Simulation summary

We ran PET-MAD-S 1.6 (machine-learned potential) on AlScYN3 [P3m1, No. 156] (using the YScGaN3 cell parameters) and found that its bulk modulus is 167 GPa. We ran MACE-MPA-0 (machine-learned potential) on cubic ZrZnF6 (using the NiZrF6 cell parameters) and found that its bulk modulus is 96 GPa. When Al3P2As [P3m1] is calculated with GFN1-xTB (tight binding), the bulk modulus is 69 GPa. We ran MACE-MPA-0+D3(BJ) (machine-learned potential) on Zn2CdMg3S6 [P3m1, No. 156] and found that its bulk modulus is 65 GPa. We ran DFT-LDA on NbS2 [P-3m1] and found that its bulk modulus is 57 GPa. As measured, NbS2 (phase not stated) has a bulk modulus of 57 GPa. When CsRbSnBr6 [F-43m] is calculated with PET-OMat-S (machine-learned potential), the bulk modulus is 8 GPa. When In4SbP3 [P-43m] is calculated with SevenNet-l3i5 (machine-learned potential), the bulk modulus is 47 GPa. When GeSi8C3 [Cm, No. 8] is calculated with PET-MAD-S 1.6 (machine-learned potential), the bulk modulus is 94 GPa. We ran PET-OMAD-S (machine-learned potential) on Ta5Hf2N7 [C2/m, No. 12] and found that its bulk modulus is 290 GPa. We ran PET-OMat-S (machine-learned potential) on Sn2Ru3 [R-3m, No. 166] and found that its bulk modulus is 152 GPa. When HfSnSi2O8 [Pmmm, No. 47] is calculated with GGA-PBE, the bulk modulus is 214 GPa. We ran PBE+D3(BJ) on SnCuO2 [P4mm] and found that its bulk modulus is 38 GPa. We ran GGA-PBEsol on h-ScN [P63/mmc] and found that its bulk modulus is 171 GPa. Measurements on ScN (Fm-3m) find a bulk modulus of 221 GPa (powder, synchrotron XRD in a diamond anvil cell to 53.9 GPa). When VTiCrN3 [P-3m1, No. 164] is calculated with PET-OMat-S (machine-learned potential), the bulk modulus is 251 GPa. When NbCuO3 [R-3c, No. 167] is calculated with SevenNet-0+D3(BJ) (machine-learned potential), the bulk modulus is 210 GPa. When VS2 [P-3m1, No. 164] is calculated with PBE+D3(BJ), the bulk modulus is 55 GPa.